First-principles data

Tl3SbS3 (R3m) | hybrid DFT (HSE06) | calculated band gap 1.9 eV [expt.: band gap = 1.48 eV (direct)]
Cu8Zn7Mo12O48 (P1) | DFT (r2SCAN) (remark: the magnetic order is undecided) | net moment 0.0 μB per atom
Yb3AlO (Pm-3m), (110) face | DFT (r2SCAN) | work function 2.5 eV
LiNi6Si4 (P-6m2) | DFT (r2SCAN) | net moment 0.0 μB per atom
Zr2V2C3 (C2/m), (31-1) face, sites: 1 | RPA, on RPBE's structures | adsorption energy of H in the RPA -1.11 eV
Li3LuCl6 (C2) | DFT (r2SCAN) | depth of the self-trapped hole's level 3.09 eV | hole self-trapping energy 1.039 eV
PbBi2Te4 (R-3m) | HSE06+D3 | calculated least direct gap 0.77 eV | calculated band gap with spin-orbit coupling 0.18 eV | density 8.29 g/cm³ | energy above competing phases 2 meV/atom [expt.: band gap = 0.23 eV (an indirect gap, at 17 K, by angle-resolved photoemission, on a single crystal), density = 7.93 g/cm³ (trigonal, X-ray density)]
BiIn3Te2 (I4/mmm) | DFT (r2SCAN) | shear modulus 23 GPa | Young's modulus 59 GPa
NbSeOF7 (Pnma) | hybrid DFT (HSE06) | calculated least direct gap 6.36 eV | calculated band gap with spin-orbit coupling 6.34 eV
Rb2SrBr4 (Cmce) | DFT (r2SCAN) | calculated least direct gap 4.78 eV
DyRhH2 (P4/mmm) | DFT (r2SCAN) | shear modulus 42 GPa | Young's modulus 113 GPa
BiGeTe3 (R-3) | DFT (r2SCAN) | bulk modulus 16 GPa